Crystal, Symmetry, System, Functional, Remark, Highest optical phonon frequency at Γ [cm^-1], expt.
SbGa3P4, P3m1, -, GFN1-xTB (tight binding), without LO-TO splitting, 342, -
alpha-Ga2O3, -, -, PBEsol, without LO-TO splitting, 670, "Ga2O3 (corundum, R-3c): highest zone-centre phonon = 686.7 cm⁻¹ (film, Raman scattering)"
hexagonal TiZnCu intermetallic, P6/mmm, -, PET-OMAD-S (machine-learned potential), without LO-TO splitting, 291, -
tetragonal In5N3As2, I4/mmm, -, PET-OMAD-S (machine-learned potential), without LO-TO splitting, 491, -
rhombohedral SrGe2Sb2, R-3m, -, MACE-MPA-0 (machine-learned potential), without LO-TO splitting, 157, -
monoclinic CaPdGa intermetallic, P21/c, -, MACE-MPA-0 (machine-learned potential), without LO-TO splitting, 205, -
tin sulfide (SnS2), -, "sheet, -1.2% biaxial strain in its plane", PBEsol, without LO-TO splitting, 365, -
cubic AlYZn2 intermetallic, Fm-3m, -, PBEsol, without LO-TO splitting, 205, -
Nb2WAl, P4/mmm, -, optPBE-vdW, without LO-TO splitting, 296, -
hexagonal LaAuPb intermetallic, P63mc, +0.75% shear strain between [1-100] and [0001], MACE-MPA-0 (machine-learned potential), without LO-TO splitting, 121, -
monoclinic palladium silicide (Pd3Si4), C2/m, -, SevenNet-l3i5 (machine-learned potential), without LO-TO splitting, 372, -
tetragonal WOs2Ga intermetallic, P4/mmm, -, PBEsol, without LO-TO splitting, 235, -
tetragonal Mn5Pb2Al intermetallic, I4/mmm, -, HSE06, doubtful: it relaxed to a cell whose proportions differ from the given one's by over 8%; without LO-TO splitting, 233, -
4H-Ge, P63/mmc, +1.5% shear strain between [0001] and [11-20], optB88-vdW, "doubtful: differences from other cells or methods may come from unequal k-meshes, smearings or other settings; without LO-TO splitting", 271, "unstrained Ge (diamond, Fd-3m): highest zone-centre phonon = 300.7 cm⁻¹ (single crystal, 298 K, Raman scattering)"
hexagonal indium copper scandium oxide (InCuSc2O4), P-6m2, -, MACE-MPA-0 (machine-learned potential), without LO-TO splitting, 697, -
trigonal Al2B2P3Sb, P3m1, -, PET-OMAD-S (machine-learned potential), without LO-TO splitting, 735, -
monoclinic strontium scandium iron germanide (SrScFe4Ge4), C2/m, -, MACE-MPA-0 (machine-learned potential), without LO-TO splitting, 218, -
Rb2LiScH6, Fm-3m, -, HSE06, without LO-TO splitting, 1342, -
cubic TiPdPb intermetallic, F-43m, -, MACE-MPA-0 (machine-learned potential), without LO-TO splitting, 152, -
tetragonal Sc2AgGa2 intermetallic, P4/mbm, -, HSE06, without LO-TO splitting, 273, -
monoclinic hafnium platinum silicide (Hf2PtSi2), C2/m, -, PBEsol, without LO-TO splitting, 452, -
MoMnNi2, I4/mmm, -, MACE-MPA-0 (machine-learned potential), without LO-TO splitting, 233, -
cubic Cs2SeI6, Fm-3m, -, r²SCAN, without LO-TO splitting, 175, -
triclinic mercury indium bromide (HgInBr4), P-1, -, MACE-MPA-0+D3(BJ) (machine-learned potential), without LO-TO splitting, 236, -